As measured, KCl (Fm-3m) has an electron affinity of 0.6 eV (published photoelectric threshold minus luminescence-excitation gap).
Q: What does LDA give for the (110) facet of sylvite (KCl) (13.3 Å film)?
A: The electron affinity (EA) is 1.09 eV.

Experiment gives SnS2 (P-3m1) an electron affinity of 4.16 eV (single crystal, 300 K, slight surface contamination, possible band bending, XPS and IPES).
Q: What does HSE06@PBE give for a 2D form of 4H-SnS2 (1 layer)?
A: The electron affinity (EA) is 4.94 eV.

Task: estimate the vdW-DF-cx result for Ga2NP (11-20) [R3m, rhombohedral] (3.5 Å film).
Answer: electron affinity (EA) 3.12 eV

Task: estimate the PBE result for a (10-10) film of AlAs (about 14 Å thick, with N for the outermost As).
Answer: electron affinity (EA) 3.69 eV

Task: estimate the PBE result for Cu incorporated on the Zn sublattice (CuZn) in a sheet of MgZnCl4 (16.7% Cu).
Answer: electron affinity (EA) 6.80 eV

When CdSe (hexagonal, P63mc) is measured, the electron affinity is 4.95 eV.
Task: estimate the HSE06@PBE result for hexagonal CdSe (10-10) (14.9 Å film).
Answer: electron affinity (EA) 4.40 eV

Experimentally, Ga2O3 (C2/m) has an electron affinity of 4 eV (approximate).
Task: estimate the HSE06@PBE result for α-Ga2O3 (0001) [R-3c, rhombohedral] (9.0 Å film).
Answer: electron affinity (EA) 3.64 eV

Task: estimate the r2SCAN+rVV10 result for a 2D form of ZrSnS4 [P2/m, monoclinic] (2 layers).
Answer: electron affinity (EA) 6.40 eV

Task: estimate the RPBE result for the (11-20) surface of hexagonal-diamond Ge [P63/mmc] (8.1 Å film, hydrogen-capped).
Answer: electron affinity (EA) 3.00 eV

Task: estimate the PBE0+D3(BJ)-ATM result for a (110) surface slab of CsCl (about 14 Å thick, with F for the outermost Cl).
Answer: electron affinity (EA) 0.32 eV

Experimentally, CuInS2 (chalcopyrite, I-42d) has an electron affinity of 4.04 eV.
Task: estimate the HSE06 result for the (110) surface of chalcopyrite CuInS2 [I-42d] (7.8 Å film).
Answer: electron affinity (EA) 4.04 eV

Task: estimate the PBE result for CdZnO2 (11-20) [P3m1, trigonal] (6.9 Å film).
Answer: electron affinity (EA) 4.88 eV